Calculations on B3PSb2 in P3m1 with LDA yield a formation enthalpy of 0.26 eV/atom. With SevenNet-l3i5 (machine-learned potential), we obtain for Ti2WAl3 in R-3m a G_VRH of 57.19 GPa, a polycrystalline Young's modulus (Hill) of 145.5 GPa, a C11 of 200.5 GPa, a C12 of 93.02 GPa, a C13 of 58.56 GPa and a C33 of 153.0 GPa. With r²SCAN+rVV10+SOC, we obtain for SrGaAlS4 in P4/nbm a volume per atom of 23.3 A^3/atom. With GGA-PBEsol, we obtain for YAgTe2 in P212121 a volume per atom of 28.3 A^3/atom. Calculations on Na2PbSnCl6 in R3 with PET-OMAD-S (machine-learned potential) yield a wavenumber of the lowest-lying optical phonon at the Brillouin zone centre (negative if imaginary) of 40.09 1/cm. Calculations on Ba4CaTe5 in I4/mmm (biaxially strained by +1.6% in the (110) plane) with GGA-PBEsol yield a calculated lowest direct band-gap energy E_dir of 1.438 eV. With r²SCAN, we obtain for Sn8PbGe in P4/m a volume per atom of 27.0 A^3/atom. Calculations on Au2In in Fd-3m with LDA (remark: doubtful) yield an electronic DOS in a window of about ±0.2 eV centered on the Fermi energy of 0.445 states/eV per atom. With r²SCAN, we obtain for HgMoO4 (mercury(II) molybdate) in C2/c (uniaxially strained by +0.8% along [100]) a b of 6.091 angstrom, a c-axis lattice parameter of 5.130 angstrom, a ρ of 7.255 g/cm³, an average nearest-neighbor distance of 1.848 angstrom, a shortest bond length from O to its first coordination sphere of 1.722 angstrom and a maximum distance from O to its first-shell neighbors of 2.395 angstrom. Experiment gives HgMoO4 (C2/c) a = 11.282, b = 6.055, c = 5.154 Å (structure determination, on the paper's own axes). With r²SCAN, we obtain for LiO8 in Cm (sheared by +1.5% between the [010] and [100] axes) an electronic DOS in a window of about ±0.2 eV centered on the Fermi energy of 0.281 states/eV per atom, a strain-induced change in total energy of 0.074 meV/atom and a shear stress component of 0.477 GPa. Calculations on Hf2GaAl3 in R-3m with MS2 (remark: doubtful: it includes the strain energy of another functional's geometry) yield a formation enthalpy of -0.46 eV/atom. With PET-MAD-S 1.6 (machine-learned potential), we obtain for V10CuAg in C2/m a volume per atom of 13.5 A^3/atom. With GGA-PBEsol, we obtain for KRbCrH5 in Pmmm (remark: not the ground state) a volume per atom of 16.5 A^3/atom. Calculations on YAuSi in P-62m with PET-OMat-S (machine-learned potential) (remark: without LO-TO splitting) yield a highest Γ-point phonon frequency of 281 1/cm. Calculations on MgS (magnesium sulfide) in Pmmn (with the lattice vectors of MgSe) with SCAN+rVV10 yield a calculated electronic band gap of 3.40 eV. With r²SCAN, we obtain for Ga2PAs in P3m1 a cell parameter a of 3.916 angstrom, a c-axis lattice parameter of 6.462 angstrom, a ρ of 4.748 g/cm³, an average nearest-neighbor distance of 2.387 angstrom, a shortest bond length from P to its first coordination sphere of 2.370 angstrom and a maximum distance from P to its first-shell neighbors of 2.387 angstrom.